When Ta2NbN3 (Cm) (+2% biaxial strain in the (001) plane) is calculated with revTPSS, the calculated band gap is 0.00 eV. When SrBaAsI (R3m) is calculated with HSE06@PBE, the calculated band gap is 1.96 eV. We ran DFT (LDA) on TaAlBa<sub>2</sub>Se<sub>6</sub> (P4/mmm) and found that its calculated band gap is 0.00 eV. We ran DFT (r2SCAN) on AgK<sub>2</sub>SbBr<sub>6</sub> (Fm-3m) (at 2 GPa) and found that its calculated band gap is 0.89 eV. When NbLiO<sub>3</sub> (C2/m) is calculated with HSE06@PBE, the calculated band gap is 5.52 eV. Experimentally, NbLiO3 (trigonal, R3c) has a band gap of 4.0 eV. We ran GFN1-xTB (tight binding) on a nanosheet of MoW<sub>2</sub>S<sub>6</sub> (+1% biaxial strain in its plane) and found that its calculated band gap is 1.61 eV. We ran DFT (r2SCAN) on Y4Bi3Sb (Pm-3m) (+1.5% shear strain between [110] and [001]) and found that its calculated band gap is 0.00 eV. We ran DFT-PBEsol on CaCuOS (Pmmm) (at 15 GPa) and found that its calculated band gap is 0.00 eV. When ordered Sn<sub>0.25</sub>Si<sub>0.75</sub> (P3m1) (+2.4% uniaxial strain along [1-100]) is calculated with mBJ+SOC, the calculated band gap is 0.34 eV. We ran DFT (r2SCAN) on MgZn3O4 (P3m1) and found that its calculated band gap is 1.68 eV. In experiments on MgZn3O4 (alloy, P63mc), the band gap is 3.83 eV (film, optical absorption). We ran DFT-PBEsol on ordered Ge<sub>0.25</sub>Si<sub>0.75</sub>C (P3m1) (+0.75% biaxial strain in the (0001) plane) and found that its calculated band gap is 1.89 eV. We ran DFT (LDA) on Sn<sub>4</sub>InAu<sub>3</sub> (P-3m1) and found that its calculated band gap is 0.00 eV. When TiTaC (P-3m1) is calculated with SCAN, the calculated band gap is 0.00 eV. We ran hybrid DFT (HSE06) on SnGeSSe (Pmc21) and found that its calculated band gap is 1.31 eV. We ran RPBE on cohenite (Fe<sub>3</sub>C) (-1% uniaxial strain along [001]) and found that its calculated band gap is 0.00 eV. In experiments on unstrained Fe3C (Pnma), the band gap is 0 eV (a metal, no gap). When Al<sub>7</sub>GaAs<sub>4</sub>Sb<sub>4</sub> (Cm) (+3% biaxial strain in the (100) plane, other dimensions held) is calculated with HSE06@PBE, the calculated band gap is 0.92 eV.